Calculated properties

r2SCAN+D3(BJ) gives CS2 (Pa-3) an average volume per atom of 26.3 Å³/atom.
optB88-vdW predicts that Ag2CuAu9 (C2/m) (+1.5% biaxial strain in the (100) plane) has a mean density of states in a window of roughly ±0.4 eV centred on EF of 0.267 states/eV per atom.
DFT-HSE06 gives MoCo2CuAl4 (R-3m, No. 166) (remark: doubtful: it includes the strain energy of another functional's geometry) a formation energy of -0.15 eV atom⁻¹.
PET-OMat-S (machine-learned potential) gives ZrMoSe4 (Cm) (remark: doubtful: it includes the strain energy of another functional's geometry) a formation energy of -0.84 eV atom⁻¹.
DFT-r2SCAN gives Mg2Pb3S3Se2 (Imm2, No. 44) (at 2 GPa) a harmonic average of the effective mass of holes over crystal directions of 0.257 mₑ.
OFR2 gives C4H8N2O4 (C2/m) (remark: doubtful) a harmonic average of the effective mass of holes over crystal directions of 5.713 mₑ.
HSEsol gives Al6Te2Se3S (P3m1, No. 156) (+2% biaxial strain in the (0001) plane) a calculated Eg (direct) of 2.009 eV and a harmonic average of the effective mass of holes over crystal directions of 0.551 mₑ.
DFT-r2SCAN gives Ba2LaSbO6 (P4/mmm) a ρ of 6.241 g/cm^3, a mean nearest-neighbor separation of 2.285 Å, a lattice parameter a of 4.403 Å, a c lattice constant of 8.665 Å and a mean La-site bond distance (CN = 4) of 2.201 Å.
DFT-HSE06 predicts that Zr3Nb3N4O6 (Amm2) (remark: doubtful: it includes the strain energy of another functional's geometry) has a formation energy of -2.30 eV atom⁻¹.
DFT-r2SCAN gives In5AlSb3As3 (P3m1, No. 156) (remark: without LO-TO splitting) a maximum zone-center phonon frequency (no LO-TO splitting) of 318 cm⁻¹.
DFT (LDA) predicts that SrAuO2 (P4/mmm, No. 123) has a mean density of states in a window of roughly ±0.2 eV centred on EF of 0.121 states/eV per atom.
SCAN+rVV10 gives SrCaP4O8 (Cm, No. 8) a calculated Eg (direct) of 3.780 eV.
DFT (LDA) gives SbH4Br (P4/nmm, No. 129) an average volume per atom of 13.6 Å³/atom.
PET-OMat-S (machine-learned potential) gives CoAuAgIn (I-4m2) (at 6 GPa) an average volume per atom of 16.1 Å³/atom.
DFT-PBEsol predicts that Rb4RuO4 (C2/m) has an average volume per atom of 20.9 Å³/atom.
BEEF-vdW gives LiHgPS4 (I-4, No. 82) an electron effective mass m* of 0.51 mₑ.
DFT-r2SCAN gives TaNbC2 (P2/m) (P4/mmm order) an average volume per atom of 11.2 Å³/atom.
DFT-PBEsol gives HfNi4Zn2Ge (P4/mmm, No. 123) an elastic stiffness coefficient c33 of 193.6 GPa, an elastic stiffness coefficient c44 of 84.68 GPa, a Voigt-Reuss-Hill Poisson ratio ν_VRH of 0.361, a longitudinal sound speed in the polycrystalline material of 4.888 km/s, a shear sound speed (polycrystalline) of 2.277 km/s and a θD^el of 327.8 K.
DFT-PBEsol gives Ti2Rh2MgZn (C2/m, No. 12) a mean density of states in a window of roughly ±0.2 eV centred on EF of 0.723 states/eV per atom.
AM05 gives antiperovskite Ni3GaC a mean density of states in a window of roughly ±0.2 eV centred on EF of 0.440 states/eV per atom.
HSE06+D3 predicts that C10H8N6 (P21, No. 4) (at 1.5 GPa) has an electron effective mass m* of 3.75 mₑ.
HSE06+BSE gives double perovskite strontium aluminum tantalate (Fm-3m, No. 225) (+1.5% biaxial strain in the (110) plane, other dimensions held) a binding energy Eb of the lowest-energy direct exciton of 0.716 eV, a reflectivity R(λ = 589 nm) of 13.88 % and a n at 589 nm of 2.187.
DFT-PBEsol predicts that Cu2GeSTe2 (Imm2) (+0.75% shear strain between [100] and [010]) has a mean density of states in a window of roughly ±0.2 eV centred on EF of 0.262 states/eV per atom, an energy difference ΔE with respect to the unstrained lattice of 0.075 meV/atom and a shearing stress (τ) of 0.136 GPa.
DFT-PBEsol predicts that PdNiIn2Bi (P3m1, No. 156) (+2.25% biaxial strain in the (10-10) plane) has an average volume per atom of 20.6 Å³/atom.
DFT-PBEsol predicts that HfZr2Co9 (R-3m, No. 166) (+1% biaxial strain in the (0001) plane) has an average volume per atom of 12.6 Å³/atom.
DFT-r2SCAN gives Ba2Zn7Ga (P-4m2, No. 115) a formation energy of -0.23 eV atom⁻¹.
DFT-PBEsol gives Pb7SSe4Te2 (R-3m) (+1.6% uniaxial strain along [11-20], other dimensions held) an energy difference ΔE with respect to the unstrained lattice of 1.966 meV/atom and a uniaxial stress σ (positive in tension) of 1.363 GPa.
DFT-PBEsol gives Na3PuO4 (Fmmm) (+2.4% biaxial strain in the (001) plane) a lattice parameter a of 6.756 Å, a unit-cell parameter b of 9.830 Å, a c lattice constant of 13.00 Å, a ρ of 5.802 g/cm^3, a mean nearest-neighbor separation of 2.205 Å and a shortest Na nearest-neighbour distance of 2.370 Å. In experiments on Na3PuO4 (Fmmm), a = 6.651 Å (295 K, powder XRD, on the paper's own axes).
PET-OMat-S (machine-learned potential) predicts that TaAg2Cu (P4/mmm, No. 123) has a bulk modulus K of 123 GPa.
SevenNet-l3i5 (machine-learned potential) gives columbite-type stannic oxide (-2.4% uniaxial strain along [001]) an average volume per atom of 12.3 Å³/atom. Experimentally, unstrained SnO2 (P42/mnm) has a volume of 11.92 Å³/atom (diffraction).
TASK predicts that cubic CaSiO3 perovskite (Pm-3m) (-4.5% uniaxial strain along [001]) has a harmonic average of the effective mass of holes over crystal directions of 0.929 mₑ.
DFT-PBEsol gives Pt3Pd2In (Fddd, No. 70) (-3% biaxial strain in the (001) plane, other dimensions held) (remark: doubtful) an energy difference ΔE with respect to the unstrained lattice of 47.55 meV/atom.